Computed values

[PBEsol] CaBe2As2 [P-3m1, trigonal]: electron band mass = 0.39 m0
[PET-OMat-S (machine-learned potential)] ZnAl2O4 spinel [Fd-3m]: lattice thermal conductivity at 300 K, averaged over x, y and z = 21.89 W/(m·K), average lattice thermal conductivity of the isotopically pure crystal at 300 K = 22.48 W/(m·K) [experiment: thermal conductivity 27.3 W/(m K) (ceramic, 97.0% dense, xenon flash)]
[LDA] MgCd2Se3 [P3m1]: ΔEf = -0.8 eV per atom
[PBEsol] hexagonal ReB2: volume per atom = 9 Å³/atom [experiment: volume 9.08 Å³/atom (diffraction)]